Q: What does DFT-LDA give for Pb2SnNbO6 (P4/mmm)?
A: The electronic density of states near the Fermi level (within about 0.2 eV) is 0.343 states/eV per atom.

Task: estimate the DFT (PBEsol) result for rock-salt SnTe (Fm-3m) (ε$_{biax}$ = +2% in the (110) plane).
Answer: ρ 6.449 g/cc, average nearest-neighbor distance ⟨d$_{NN}$⟩ 3.149 Å, min. Sn–1NN distance 3.149 Å, maximum distance from Sn to its first-shell neighbors 3.201 Å and strain perpendicular to the (110) plane -1.341 %
In the lab, unstrained SnTe (Fm-3m) shows a density of 6.45 g/cm³ (298 K).

Q: What does DFT (PBE) give for InBP$_{2}$ (P-4m2)?
A: The VRH shear modulus G is 54.80 GPa, the polycrystalline Young's modulus (Hill) is 137.4 GPa, the elastic tensor component C$_{11}$ is 169.8 GPa, the elastic tensor component C$_{12}$ is 32.01 GPa and the elastic tensor component C$_{13}$ is 61.87 GPa.

Task: estimate the r2SCANh result for Sr$_{2}$TiSnO$_{6}$ (I4/m).
Answer: computed band gap E$_{g}$ 4.2 eV

Task: estimate the DFT (r2SCAN) result for Sr$_{6}$Co$_{2}$Rh$_{3}$O$_{15}$ (R32).
Answer: largest atomic spin magnetic moment 0.800 μ_B

Q: What does rigid-ion Morse (force field) give for Mg$_{2}$ZnO$_{3}$ (C2/m) (-3% (001) biaxial strain, out-of-plane dimension fixed)?
A: The strain energy per atom is 24.58 meV per atom and the mean biaxial stress (tension positive) is -15.28 GPa.

Task: estimate the DFT (PBE) result for MnNiAg2 (P4/mmm).
Answer: lowest optical phonon frequency at Γ (imaginary shown as negative) 109.9 cm-1

Q: What does optB88-vdW give for NaB (P6$_{3}$/mmc)?
A: The heat of formation is 0.0 eV/atom.

Q: What does DFT (PBEsol) give for Lu$_{2}$ScAlO$_{6}$ (I4/m)?
A: The heat of formation is -3.3 eV/atom.

Q: What does DFT (PBEsol) give for Mg$_{2}$SnSiP$_{4}$ (I-4)?
A: The cell volume per atom is 23 Å³ per atom.

Q: What does PBE0 give for ordered Mg$_{0.2}$Zn$_{0.8}$S (R3m) (uniaxial strain ε = -3.6% along [11-20])?
A: The computed band gap E$_{g}$ is 4.0 eV.

Q: What does MACE-MPA-0 (machine-learned potential) give for ordered Zn$_{0.75}$Cd$_{0.25}$Te (P6$_{3}$mc)?
A: The heat of formation is -0.5 eV/atom.

Task: estimate the SevenNet-l3i5 (machine-learned potential) result for WFe$_{2}$B$_{3}$ (Amm2).
Answer: VRH shear modulus G 104.2 GPa and polycrystalline Young's modulus (Hill) 276.5 GPa

Task: estimate the DFT-LDA result for L11 NiCu (R-3m) (-2% biaxial strain in the (0001) plane) (remark: doubtful).
Answer: net magnetic moment μ 0.0 Bohr magnetons per atom

Task: estimate the DFT-LDA result for ordered InSe$_{0.5}$S$_{0.5}$ (P-6m2) (ε$_{biax}$ = -0.8% in the (0001) plane).
Answer: computed lowest direct band-gap energy E$_{dir}$ 0.473 eV

Q: What does DFT-LDA give for Nd$_{2}$CuO$_{4}$ (I4/mmm) (uniaxial strain ε = -0.75% along [001])?
A: The mean lateral strain ε$_{lat}$ is 0.136 %.

Task: estimate the DFT (PBE) result for AgPbAs (P4$_{2}$/mmc).
Answer: computed band gap E$_{g}$ 0.0 eV

Task: estimate the revPBE result for V2TaNbSe8 (C2/m) (remark: doubtful: it includes the strain energy of another functional's geometry).
Answer: heat of formation -0.5 eV/atom

Task: estimate the PET-OMat-S (machine-learned potential) result for Ge$_{5}$C$_{3}$ (P-43m) (uniaxial ε_[001] = +2%, ε$_{⊥}$ = 0).
Answer: strain energy per atom 4.048 meV per atom and longitudinal stress in uniaxial tension (+) or compression (−) 4.306 GPa

Q: What does DFT (PBE) give for Ti$_{3}$NiAl$_{2}$C (Fd-3m)?
A: The net magnetic moment μ is 0.0 Bohr magnetons per atom.

Task: estimate the BLYP result for fcc Au.
Answer: cell volume per atom 19 Å³ per atom
Measurements on it find a volume of 16.96 Å³/atom (diffraction).

Task: estimate the DFT (PBEsol) result for ordered Al$_{1.5}$Ga$_{0.5}$O$_{3}$ (R-3) (ε$_{biax}$ = +2% in the (0001) plane).
Answer: strain perpendicular to the (0001) plane -1.117 %

Q: What does PW91 give for hexagonal MoP?
A: The electronic density of states near the Fermi level (within about 0.2 eV) is 0.413 states/eV per atom and the ⟨v$_{F}$⟩ is 5.925 10⁵ m/s.

Q: What does DFT-LDA give for Ba$_{2}$BiNbO$_{6}$ (P4/mmm) (under 4 GPa)?
A: The cell volume per atom is 15 Å³ per atom.

Q: What does PBE+U give for GdNi$_{4}$As$_{12}$ (Im-3)?
A: The net magnetic moment μ is 0.4 Bohr magnetons per atom.

Task: estimate the DFT (PBE) result for ordered Hf$_{0.5}$Zr$_{0.5}$O$_{2}$ (P-4m2) (uniaxial strain ε = -0.5% along [001]) (remark: doubtful).
Answer: lowest optical phonon frequency at Γ (imaginary shown as negative) 71.97 cm-1

Task: estimate the DFT (PBE) result for HfCoNiSi$_{2}$ (I-4m2).
Answer: unit cell dimension a 3.735 Å, c-axis lattice parameter 9.696 Å, ρ 8.650 g/cc, average nearest-neighbor distance ⟨d$_{NN}$⟩ 2.382 Å, min. Co–1NN distance 2.257 Å and maximum distance from Co to its first-shell neighbors 2.257 Å

Task: estimate the DFT (PBE) result for GaAl$_{2}$P$_{3}$ (Cm) (uniaxial strain ε = +4.5% along [001]).
Answer: strain energy per atom 19.68 meV per atom and longitudinal stress in uniaxial tension (+) or compression (−) 6.668 GPa

Q: What does DFT-LDA give for CuZn$_{2}$O$_{3}$ (P3m1)?
A: The electronic density of states near the Fermi level (within about 0.2 eV) is 0.520 states/eV per atom.

Q: What does DFT (r2SCAN) give for HfZr$_{5}$N$_{6}$ (C2/m) (uniaxial strain ε = +1.5% along [010])?
A: The computed band gap E$_{g}$ is 0.0 eV.

Q: What does SevenNet-l3i5 (machine-learned potential) give for AgTa3O8 (Pmmn)?
A: The heat of formation is -2.5 eV/atom.

Task: estimate the DFT (r2SCAN) result for ordered Ag$_{2}$S$_{0.5}$Te$_{0.5}$ (R-3m).
Answer: ρ 7.338 g/cc, average nearest-neighbor distance ⟨d$_{NN}$⟩ 2.691 Å, unit cell dimension a 4.499 Å, c-axis lattice parameter 22.89 Å and average distance from the Ag site to its first coordination shell 2.937 Å
In experiments on Ag2S0.5Te0.5 (cervelleite, P21/c), the density is 8.53 g/cm³ (X-ray density).